Simulation summary

Crystal, Symmetry, System, measured, Method, Remark, Result
CsCdP, "P6₃/mmc, no. 194", -, -, PBEsol+D3(BJ), without LO-TO splitting, top zone-centre optical mode 288 cm^-1
Pb₃SnSTe₃, "R3m, no. 160", -, -, mTASK, -, theoretical E_g^dir 1.216 eV
TaHfV₂N₄, "Pmm2, no. 25", on the lattice of TaNbV2N4, -, r2SCAN+SOC, -, electronic DOS in a window of about ±0.2 eV centered on the Fermi energy 0.511 states/eV per atom
LiTaF6, Fm-3m, on the lattice of LiVF6, -, r2SCAN, -, average nearest-neighbor distance ⟨d_NN⟩ 1.891 Å; mean bond length between the Ta site and its 6 nearest neighbours 1.891 Å
Ag₃SnF₇, "Cm, no. 8", at 2 GPa, -, HSE06, -, theoretical E_g^dir 2.636 eV
BeCd2ZnTe4, R3m, -, -, r2SCAN, -, ΔH_f -0.48 eV/atom
BaSrO₂, "P4/mmm, no. 123", -, -, LDA, -, average volume per atom 18.5 Å³ per atom
AgNi, "Pm3̄m, no. 221", -, -, HSE06, -, average volume per atom 14.0 Å³ per atom
Ta₂Mo, "P3̄m1, no. 164", -, -, HSE06, without LO-TO splitting, top zone-centre optical mode 218 cm^-1
GaAl₅N₅Sb, "R3, no. 146", -, -, SG4, -, average volume per atom 12.7 Å³ per atom
CsLiSnBr6, P312, -, -, r2SCAN+D3(BJ), doubtful, directionally averaged hole effective mass (harmonic mean) 3.851 m₀
CaCu₂Si, "P6₃/mmc, no. 194", -, -, LDA, -, average volume per atom 16.8 Å³ per atom
zinc-blende CdSe, F-43m, -1% biaxial strain in the (110) plane, unstrained CdSe (P63mc): volume = 28.05 Å³/atom (diffraction), PBEsol, -, average volume per atom 27.8 Å³ per atom
CsK₂LiCl₄, "Cmmm, no. 65", -, -, PBEsol, doubtful, directionally averaged hole effective mass (harmonic mean) 1.591 m₀
Sn₂As₂Te₅, "Cm, no. 8", -, -, r2SCAN, without LO-TO splitting, top zone-centre optical mode 168 cm^-1
Rb4SSe, P4/mmm, -, -, HSE06, -, ΔH_f -1.12 eV/atom
CuNi2Sn, P4/mmm, -, CuNi2Sn (Fm-3m): volume = 13.05 Å³/atom (diffraction), PET-OMat-S (machine-learned potential), -, average volume per atom 13.3 Å³ per atom
SnGe₄C, "I4̄m2, no. 119", at 3 GPa, -, PBEsol, without LO-TO splitting, top zone-centre optical mode 479 cm^-1
Ag3AsO4, P-43n, -, volume = 14.31 Å³/atom (diffraction), mBEEF, -, average volume per atom 15.2 Å³ per atom
TiMo₅Ge₂, "P4̄m2, no. 115", -, -, HSE06, -, average volume per atom 14.8 Å³ per atom
barium orthovanadate, "R3̄m, no. 166", at 8 GPa, Ba3V2O8 (R-3m) at ambient pressure: volume = 15.70 Å³/atom (diffraction), r2SCAN+SOC, -, average volume per atom 14.6 Å³ per atom
ZrTi₂Si₆, "C222, no. 21", -, -, r2SCAN, -, bulk resistivity at room temperature 17.5 μΩ·cm
LiBa₂TiO₆, "Fm3̄m, no. 225", -, -, SOGGA, -, theoretical band gap E_g 0.00 eV
molybdenum monocarbide, "Cmcm, no. 63", at 4 GPa, -, LDA, -, electronic DOS in a window of about ±0.2 eV centered on the Fermi energy 0.468 states/eV per atom; Fermi-surface average of v_F 6.033 10⁵ m/s